Simulation summary

At the DFT-r2SCAN level, orthorhombic YFeOs [Imma] shows a maximum local moment m_max of 2.84 Bohr magnetons, a μ0M of 0.55 T, a magnitude of the spin polarization at the Fermi level of 25 % and an energy of the lowest non-ferromagnetic order relative to the ferromagnetic state of 63.9 meV per magnetic atom.

At the r2SCAN+rVV10 level, NaPd2Pb [Fm-3m] shows a crystal density of 10.29 g/cc, a decomposition energy ΔEd (compound minus competing phases) of 49 meV/atom, a cohesive energy of 3.53 eV per atom and a density of states at the Fermi energy of 0.41 per eV per atom.

At the r2SCAN+U level, Sr2FeWO6 [P21/c] shows a maximum local moment m_max of 3.45 Bohr magnetons, a μ0M of 0.00 T and an energy of the lowest non-ferromagnetic order relative to the ferromagnetic state of -8 meV per magnetic atom. Measurements on it find an ordered moment of 3.86 μB (for Fe, 10 K, neutron powder diffraction).

At the DFT-HSE06 level, Ho2Te5O13 [P-1] (remark: 4f levels left out) shows a calculated smallest direct gap of 4.27 eV.